Computed values

| formula | symmetry | system | theory | calculated band gap [eV] | observed |
|---|---|---|---|---|---|
| Ca6Y2O | Fm-3m | at the lattice parameters of Ca6Sc2O | DFT-HSE06 | 0.0 | - |
| Nb3Au4 | I4/mmm | - | DFT-PBEsol | 0.0 | - |
| WCo4NiSi9 | R3m | -2.4% uniaxial strain along [1-100] | HISS | 0.0 | - |
| LiVC2O6 | R-3 | - | DFT-r2SCAN | 0.8 | - |
| Mg3Zr2TaZn3Sn3 | P-1 | P-1 order with 44% unlike pairs | r²SCAN+rVV10 | 0.0 | - |
| C5H5NTe3 | P-1 | +2.4% (001) biaxial strain, out-of-plane dimension fixed | HSE06+D3(BJ) | 0.8 | - |
| C5Cl2BrI2N | P21/c | - | DD-PBE0+SOC | 4.3 | - |
| TiAuAg | I4mm | at the lattice parameters of ScAuAg | DFT-PBEsol | 0.0 | - |
| V6TeSe | P3 | under 12 GPa | DFT-HSE06 | 0.0 | - |
| In6S7 | P2_1/m | -2.25% (010) biaxial strain, out-of-plane dimension fixed | DFT-HSE06 | 0.6 | unstrained In6S7 (P21/m): band gap = 0.64 eV (single crystal, electrical conductivity and Hall coefficient against temperature) |
| GaSCl | R3m | - | M06-HF | 9.8 | - |
| Ge2Bi2Se5 | - | two-dimensional crystal, under an in-plane biaxial strain of -0.5% | sX-LDA | 1.0 | - |
| Ge2H6O2Se | Cmcm | - | HSE03 | 3.6 | - |
| SrVAsO6 | P312 | - | LC-ωPBE | 8.5 | - |
| VAs | I4_1md | - | N12-SX | 0.0 | VAs (Pnma): band gap = 0 eV (metallic, no gap) |
| Rb2MgPo2 | Ibam | - | DFT-HSE06 | 2.1 | - |